First-principles data

When hexagonal BN (#194) is calculated with GFN1-xTB (tight binding), the theoretical minimum direct energy gap is 3.348 eV. In the lab, BN (hexagonal (h-BN), P63/mmc) shows a smallest direct gap of 6.45 eV (film, doped, 300 K, photocurrent excitation spectroscopy). We ran PET-OMat-S (machine-learned potential) on triclinic ReSb4 (#2) ((100) biaxial strain, ε∥ = +1%, ε⊥ = 0) and found that its strain energy per atom is 2.732 meV per atom and its average in-plane stress (tensile positive) is 1.582 GPa. We ran PBEsol on monoclinic AsGaY2N4 (#6) and found that its theoretical density is 5.195 g cm⁻³, its average nearest-neighbor distance is 1.999 angstrom, its cell length a is 4.960 angstrom, its length of lattice vector b is 3.549 angstrom, its lattice parameter c is 6.873 angstrom and its angle β between the conventional lattice vectors a and c is 90.08 °. We ran PBEsol on rhombohedral Bi2ScAlO6 (#146) (same cell size and shape as Bi2FeAlO6) and found that its theoretical band gap is 2.87 eV.